gallium antimonate [P2/c] | rev-vdW-DF2 (remark: doubtful: it includes the strain energy of another functional's geometry) | heat of formation -1.8 eV/atom
Tl₃TaTe₄ [I4̄3m] | r2SCAN | volume per atom 37 Å³/atom
AlN [R3m] | rSCAN | theoretical bandgap 4.5 eV; vs observed: AlN (phase not stated): band gap = 6.2 eV (298 K, second group's measurement, ±0.1 eV, optical absorption)
AgTi₄ [I4/mmm], under +3% shear between [100] and [001] | EAM (force field) | lowest Γ-point phonon frequency excluding acoustic modes (imaginary reported as negative) 80.97 cm⁻¹
molybdenum monophosphide [P6̄m2] | N12 | theoretical bandgap 0.0 eV; vs observed: band gap = 0 eV (a metal, no gap)
Pt₂CoIn [P4/mmm] | PBEsol+DMFT | largest long-lived d-shell local moment in the paramagnetic state 1.864 μB | highest instantaneous on-site magnetic moment of the d electrons 1.976 μB
MgSn2 [R32], on the lattice of MgIn2 | r2SCAN+rVV10 (remark: doubtful) | N(E) within ~0.2 eV of EF 0.443 states/eV per atom
HfIn₂Pt₂ [C2/m] | HSEsol | N(E) within ~0.4 eV of EF 0.187 states/eV per atom | enthalpy of mixing ΔH_mix from the P3̄m1 end members Hf₃Pt₂ and In₃Pt₂ -132.1 meV per atom
RuRhPtAl₃ [Amm2], -1.5% biaxial strain parallel to (001) | HSE06 | theoretical bandgap 0.0 eV
GaAl2P2As [P3m1], +1.5% biaxial strain in the (0001) plane | CHGNet 0.3.0 (machine-learned potential) | strain energy per atom 2.210 meV per atom | direction-averaged in-plane stress σip (positive for tension) 1.090 GPa
Sr2Zn3Al4Si [P-4m2] | mBEEF | N(E) within ~0.2 eV of EF 0.285 states/eV per atom
FeIr3 [P2/m] | r2SCAN | N(E) within ~0.4 eV of EF 0.814 states/eV per atom | largest local magnetic moment (spin contribution) 3.277 μB